Calculated properties

Task: estimate the LDA result for SiGe3 [P3m1, No. 156].
Answer: lattice constant a 3.921 Å, lattice constant c 12.87 Å, density 4.767 g/cm³, mean distance to the nearest neighbour 2.395 Å, shortest distance from Ge to its first shell of neighbours 2.371 Å and longest distance from Ge to its first shell of neighbours 2.442 Å

Task: estimate the PBE0@PBE result for Cd2HgZnSe4 [P3m1].
Answer: calculated band gap 1.63 eV

Q: What does PBE give for HfC [P63/mmc]?
A: The energy of formation is -0.72 eV per atom.
In experiments on HfC (fcc metal sublattice, Fm-3m), the formation enthalpy is -208 kJ/mol (298 K).

Task: estimate the GFN1-xTB (tight binding) result for InAl2BP4 [P3m1, No. 156] (-0.75% uniaxial deformation along [0001]).
Answer: lowest optical phonon at the zone centre (negative if imaginary) 40.60 cm⁻¹

Task: estimate the PBEsol result for TiWCSi [R3m, No. 160].
Answer: energy of formation -0.42 eV per atom

Task: estimate the PBEsol result for ZrCuHg2 [F-43m, No. 216] (+3% equibiaxial strain in (001)) (remark: doubtful).
Answer: mean in-plane stress, positive in tension 2.404 GPa

Task: estimate the GFN1-xTB (tight binding) result for GeSi4C5 [R3m, No. 160].
Answer: bulk modulus 197 GPa

Task: estimate the r2SCAN result for ScInO3 [R32, No. 155] (remark: without LO-TO splitting).
Answer: top optical phonon 627 cm⁻¹

Q: What does r2SCAN+rVV10 give for PtIrGeSi [Pmn21, No. 31] (-2% uniaxial deformation along [010])?
A: The density of states within about 0.2 eV of the Fermi level is 0.129 states/eV per atom.

Q: What does rev-vdW-DF2 give for Ti3Hf3Al2C4 [P-3m1, No. 164]?
A: The density of states within about 0.4 eV of the Fermi level is 0.288 states/eV per atom.

Task: estimate the GFN1-xTB (tight binding) result for an ultrathin sheet of PtSe2 (+2% in-plane biaxial strain).
Answer: energy relative to the unstrained cell 6.937 meV/atom and mean in-plane stress, positive in tension 1.345 N/m

Q: What does r2SCAN+D3(BJ) give for GeC [P63/mmc, No. 194] (at 0.5 gigapascals) (remark: doubtful)?
A: The lowest optical phonon at the zone centre (negative if imaginary) is 49.11 cm⁻¹.

Q: What does PBE give for PdNi [Pm-3m, No. 221]?
A: The density of states within about 0.2 eV of the Fermi level is 1.423 states/eV per atom, the mean Fermi velocity is 3.022 10⁵ m/s, the spin polarisation near the Fermi level is -63.25 %, the largest spin moment on one atom is 0.797 μB and the energy relative to the R-3m structure is 14.22 meV/atom.

Task: estimate the MS2 result for Tl2CdSnTe4 [I-42m] (-1.5% uniaxial strain along [110]).
Answer: hole mass (harmonic mean over directions) 0.418 m_e

Task: estimate the HSE06 result for carobbiite (KF) (-1% uniaxial deformation along [001]).
Answer: calculated smallest direct gap 8.296 eV
Experimentally, unstrained KF (Fm-3m) has an optical gap of 9.8 eV (lowest absorption peak).

Task: estimate the r2SCAN result for PbVO3 [P4mm] (+0.75% biaxial strain in the (001) plane).
Answer: volume 13.6 Å³ per atom
As measured, unstrained PbVO3 (P4mm) has a volume of 13.53 Å³/atom (300 K, diffraction).

Task: estimate the PET-OMAD-S+D3(BJ) (machine-learned potential) result for Cd3ZnSe4 [P3m1, No. 156] (+3% [11-20]/[1-100] shear strain).
Answer: energy relative to the unstrained cell 1.001 meV/atom and shear stress 0.415 GPa

Task: estimate the PBEsol result for K4ZnP2 [R-3m, No. 166] (+1.5% equibiaxial strain in (0001)) (remark: doubtful).
Answer: mean electronic relative permittivity 4.749

Task: estimate the PBEsol result for LiFeS2 [C2/m, No. 12] (+1.5% equibiaxial strain in (001)).
Answer: longest distance from S to its first shell of neighbours 2.555 Å and strain normal to the (001) plane -1.215 %

Q: What does PBEsol give for cubic antiperovskite Na3OCl ((111) biaxial strain, ε∥ = +2%, ε⊥ = 0)?
A: The hole mass (harmonic mean over directions) is 1.810 m_e, the energy relative to the unstrained cell is 3.273 meV/atom and the mean in-plane stress, positive in tension is 1.528 GPa.

Q: What does rigid-ion Morse (force field) give for GeSi2O6 [C222, No. 21] (+0.5% uniaxial deformation along [100])?
A: The volume is 14.9 Å³ per atom.

Q: What does PBEsol give for ZrSi3C2Ge2 [R3m, No. 160] (at 16 gigapascals)?
A: The change in volume is -10.11 %.

Task: estimate the PBE+U result for CsTl2FeF6 [Fm-3m, No. 225].
Answer: volume 21.4 Å³ per atom

Task: estimate the SevenNet-0 (machine-learned potential) result for Ta2NbN3 [P-6].
Answer: shear modulus (Hill average) 77.60 GPa, Young's modulus (Hill average) 213.9 GPa, elastic constant C11 341.5 GPa, elastic constant C12 251.4 GPa, elastic constant C13 237.1 GPa and elastic constant C33 543.2 GPa

Task: estimate the PBEsol result for CoNi3Al4 [P4/mmm, No. 123].
Answer: lattice constant a 2.846 Å, lattice constant c 11.46 Å, density 6.132 g/cm³, mean distance to the nearest neighbour 2.467 Å, shortest distance from Al to its first shell of neighbours 2.457 Å and longest distance from Al to its first shell of neighbours 2.482 Å

Task: estimate the rSCAN result for PbHf2W2S6 [P4/mmm, No. 123].
Answer: density of states within about 0.4 eV of the Fermi level 0.283 states/eV per atom

Task: estimate the PBE0 result for InCu7O4 [P2/m] (+1.5% biaxial strain in the (100) plane).
Answer: calculated band gap 1.53 eV

Task: estimate the r2SCAN result for ZrIr4Ga [F-43m, No. 216].
Answer: density of states within about 0.2 eV of the Fermi level 0.905 states/eV per atom

Q: What does PBE give for an ultrathin sheet of PbBi2Te4?
A: The calculated band gap is 1.01 eV.

Q: What does LDA give for Ni2Ga3 [P-3m1, No. 164]?
A: The calculated band gap is 0.00 eV.

Task: estimate the r2SCAN result for Ca3LaPb8 [P-4m2].
Answer: density of states within about 0.4 eV of the Fermi level 0.523 states/eV per atom

Task: estimate the LDA result for Co [Fm-3m] (no spin).
Answer: density of states within about 0.4 eV of the Fermi level 2.075 states/eV per atom and energy relative to the ferromagnetic start 51.72 meV per Co atom